DFT results

| Formula | Space group | Case | expt. | Method | Remark | Result |
|---|---|---|---|---|---|---|
| AcAg | Pm-3m | - | - | DFT-r2SCAN | - | net magnetization 0.00 μB/atom |
| LaTa2N4 | Cmcm | - | - | DFT-r2SCAN | - | net magnetization 0.00 μB/atom |
| Tl6WO12 | R-3 | - | - | DFT-r2SCAN | - | electronic contribution to the dielectric constant from r2SCAN 6.99 |
| Ni6InTe2 | I4mm | - | - | linear response in LDA | - | maximum Stoner factor 0.58 |
| Bi3GaO6(130) surface | Cmc21 | - | - | DFT-r2SCAN | - | specific surface energy 0.43 J/m² |
| Sr3GaN3 | P63/m | neutral N-site vacancy (VN), under nitrogen-rich conditions | - | DFT-r2SCAN | - | formation energy E_f 1.30 eV |
| Mg2PtCu3 | R-3m | (01-12) surface | - | DFT-r2SCAN | - | WF 4.05 eV |
| C40 TiSi2 | P6222 | - | TiSi2 (Fddd): formation enthalpy -170.9 kJ/mol (powder, high-temperature calorimetry) | DFT-r2SCAN | - | E_form -0.51 eV atom⁻¹ |
| CaSnO3 | Pnma | - | - | DFT-HSE06 | - | HSE06 Fermi surface complexity factor for electrons 1; minimum eigenvalue of the electron effective mass tensor at the HSE06 level 0.37 mₑ; maximum eigenvalue of the electron effective mass tensor at the HSE06 level 0.42 mₑ; minimum same-k energy spacing from the lowest conduction band to the next near the conduction band minimum in HSE06 2.61 eV; assured electron complexity factor (HSE06) 1; assured m*_DOS,e (HSE06) 0.39 mₑ |
| CaMnO3 | Pnma | - | - | DFT-r2SCAN | - | density 4.64 g cm⁻³; energy above the convex hull of competing phases 5 meV atom⁻¹; atomization energy per atom 5.39 eV atom⁻¹ |
| orthorhombic LaYO3 | Pnma | interstitial H | - | the study of a defect (r²SCAN, against HSE06's band edges) | - | mid-gap defect formation energy in the most favourable chemical-potential limit 1.19 eV |
| PtSe4(100) surface | P21/c | - | - | r²SCAN+rVV10 | - | WF 5.08 eV |
| ZnInGeAs3 | Cm | Zn on the Ge site (ZnGe) | - | a hydrogen-like model (on r²SCAN+rVV10's band mass) | a hydrogen-like estimate | HSE06 defect acceptor level above the VBM 0.05 eV; deepest defect transition level measured from the nearer of the VBM and CBM (HSE06) 0.12 eV |
| Y2GeP | Cmcm | - | - | DFT-HSE06 | - | net magnetization 0.00 μB/atom |
| Ti5VC4 | C2/m | interstitial Zn | - | DFT-r2SCAN | - | insertion voltage V_ins (one Zn atom added) -1.39 V; relaxation volume Ω_rel of an interstitial zinc atom 16.7 Å³; M_tot(host cell + one Zn atom) − M_tot(host cell) 0.00 μ_B |
| Sr2Sc2Ge2O(001) surface | I4/mmm | - | - | DFT-r2SCAN | - | WF 2.21 eV |
| Ca4GeN4 | P21/c | Cu at an interstitial site (Cu_{i}) | - | the study of a defect (r²SCAN, against HSE06's band edges) | - | mid-gap defect formation energy in the most favourable chemical-potential limit 1.52 eV; formation energy of the interstitial with the Fermi level at midgap, referenced to the pure element 1.52 eV |
| Ag2ZnGeTe4 | I-4 | - | - | DFT-HSE06 | - | calculated direct gap Eg^dir 0.88 eV; bandgap calculated with spin–orbit coupling (SOC) 0.66 eV |
| Sc6Se2S3 | C2/m | - | - | r²SCAN+rVV10 | - | density 4.03 g cm⁻³; energy above the convex hull of competing phases 56 meV atom⁻¹; atomization energy per atom 5.46 eV atom⁻¹; electronic DOS g(EF) 0.46 per eV per atom |
| GaAsO4 | C2221 | (011) surface | - | DFT-r2SCAN | - | specific surface energy 0.79 J/m² |
| Cu2GeSe2S | Cmc21 | - | - | HSE06+D3 | - | calculated energy band gap 1.29 eV |
| Hf2Ni3Si4(021) surface | Cmce | spin-unpolarized | - | DFT-r2SCAN | - | specific surface energy 2.02 J/m² |
| Zn16TcSi15O48 | P1 | - | - | DFT-r2SCAN | - | calculated energy band gap 1.77 eV |
| KYSiS4 | P21 | - | - | DFT-HSE06 | - | calculated energy band gap 3.91 eV |